How well do first-principles methods describe Cu4SnS4 (P21/c)?

Volume. Experiment gives 18.66 Å³/atom (170 K, diffraction). Calculations give 18.57 Å³/atom with DFT (r2SCAN).

Density. In the lab it is 4.953 g/cm³ (α, monoclinic, 170 K, from X-rays). Calculations give 4.98 g/cm³ with DFT (r2SCAN).